First-principles data

DFT-r2SCAN gives Sc substituting for In in chalcopyrite CuInSe2 (I-42d) (1 in 8) a lattice constant a of 5.801 Å, a lattice constant c of 11.66 Å, a mean distance from the doped site to its 4 nearest neighbours of 2.588 Å and a change in volume per atom of -0.190 %.

DFT-r2SCAN predicts that a V_Co^× center in tetragonal MgCoB (#129) (24 atoms/cell) has a density of states within about 0.4 eV of the Fermi level of 0.300 states/eV per atom.

BEEF-vdW predicts that the (010) surface of Ru3CoNi2 (Cm) (6.5 Å film) has a work function of 4.80 eV.

DFT-r2SCAN predicts that a neutral Cr-on-P antisite (site 1 of 3) in La2CrIr3P4 (P-4m2) (30-atom cell, from the pure elements) (remark: not the ground state) has a formation energy of 2.13 eV.

PET-OMat-S (machine-learned potential) predicts that orthorhombic Pd2NiPt3Si4 (#38) has a bulk modulus of 176 GPa.

DFT-PBEsol predicts that monoclinic La4SnAsS2 (#10) has a density of states within about 0.4 eV of the Fermi level of 0.405 states/eV per atom.

DFT-r2SCAN predicts that orthorhombic ordered Hf0.25Ti0.75O2 (#71) has a lattice constant a of 6.051 Å, a lattice constant b of 6.561 Å and a lattice constant c of 6.613 Å.

N12 predicts that a monoclinic K2SnBr4(100) slab (#12) (t_film = 18.6 Å) (remark: doubtful: it includes the strain energy of another functional's geometry) has a surface energy of 0.09 J/m2.

HSE03 gives a rhombohedral Y2Pt6P(0001) slab (#166) (t_film = 22.7 Å) a calculated band gap of 0.00 eV.

SOGGA gives MgZn3In4As4Se4 (R3m) a volume of 25.7 Å³/atom.

DFT-PBEsol predicts that a Sb_Te center (site 3 of 6) in rhombohedral Cd4Zn3SeTe6 (#160) (1 out of 18) has a substitution energy of 1.46 eV.

PBEsol+DMFT gives monoclinic MnCo4Pd (#10) a largest lasting moment of a d shell in the paramagnet of 3.406 μB and a largest instantaneous moment of a d shell of 3.595 μB.

DFT-PBEsol predicts that a V_Ti^× center in orthorhombic ordered TiTa0.5Nb0.5C2 (#47) (32 atoms/cell) has a density of states within about 0.4 eV of the Fermi level of 0.275 states/eV per atom.

HSE12 gives the (0001) surface of ScAl2Si2 (P-3m1) (18.5 Å film) a work function of 4.05 eV.

DFT (LDA) predicts that a hexagonal RhSn(10-10) slab (#194) (t_film = 10.1 Å) (remark: doubtful: it includes the strain energy of another functional's geometry) has a surface energy of 1.34 J/m2.

DFT-r2SCAN gives UCu2Si2 (P4/nmm) a density of states within about 0.4 eV of the Fermi level of 0.627 states/eV per atom, a spin polarisation near the Fermi level of 52.24 % and a largest spin moment on one atom of 2.176 μB. As measured, UCu2Si2 (I4/mmm) has an ordered moment of 2 μB (for U, neutron powder diffraction).

DFT (LDA) gives a cubic platinum disulphide(001) slab (#227) (t_film = 7.5 Å) (remark: doubtful: it includes the strain energy of another functional's geometry) a surface energy of 0.99 J/m2.

vdW-DF-cx gives trigonal Cs2La2SnPbF12 (#143) (remark: doubtful) a hole mass (harmonic mean over directions) of 5.385 m_e.

HISS gives a (010)-oriented film of HfIn2 (roughly 14 Å in thickness, outermost In sites occupied by Cd) a work function of 4.22 eV.

DFT (LDA) gives a tetragonal RhCo2(101) slab (#129) (t_film = 10.0 Å) a density of states within about 0.2 eV of the Fermi level of 1.505 states/eV per atom, a spin polarisation near the Fermi level of -26.98 % and a largest spin moment on one atom of 1.832 μB.

DFT-PBEsol gives a rhombohedral Mo2GaC(11-20) slab (#160) (t_film = 4.5 Å) a work function of 4.16 eV.

SevenNet-l3i5 (machine-learned potential) gives monoclinic BaAgAlGaSn (#5) an energy of mixing from BaAgAlGa2 and BaAgAlSn2 in the Imm2 structure of 1.220 meV/atom.

DFT (LDA) predicts that a tetragonal Mg4ZrAg5(110) slab (#123) (t_film = 4.5 Å) (remark: doubtful: it includes the strain energy of another functional's geometry) has a surface energy of 1.16 J/m2.

rMS-RPBEl predicts that tetragonal Ta4Mo (#139) has a density of states within about 0.2 eV of the Fermi level of 1.151 states/eV per atom.

PET-OMAD-S (machine-learned potential) predicts that monoclinic ZrPdGe (#11) (remark: without LO-TO splitting) has a highest zone-center phonon frequency of 245 cm-1.

DFT-PBEsol predicts that the (110) surface of TiNbRu2 (P4/mmm) (8.6 Å film) has a surface energy of 2.55 J/m2.

DFT-r2SCAN gives an orthorhombic InAl2As3(010) slab (#31) (t_film = 12.4 Å) an ionization energy of 5.29 eV.

DFT-PBEsol predicts that a tetragonal PdCo2Ge2(101) slab (#127) (t_film = 8.8 Å) has a work function of 4.64 eV.

DFT-r2SCAN gives a Sn_In center (next to 2 As and 2 P) in triclinic In2Ga4P3As3 (#1) (1 out of 4) a lattice constant a of 4.073 Å, a lattice constant b of 6.617 Å, a lattice constant c of 10.64 Å, a mean distance from the doped site to its 4 nearest neighbours of 2.571 Å and a change in volume per atom of 0.865 %.

DFT-r2SCAN predicts that hexagonal Ta3W3SiGe2 (#174) has a volume of 15.8 Å³/atom.

DFT-PBEsol predicts that a (010)-oriented film of V4Ni2P3 (~10 Å thick ({10-10} of the parent hexagonal lattice)) has a density of states within about 0.2 eV of the Fermi level of 0.902 states/eV per atom.

DFT-r2SCAN gives a Ni_Mo center in A15 Mo3Pt (1 out of 24) a density of states within about 0.4 eV of the Fermi level of 0.917 states/eV per atom.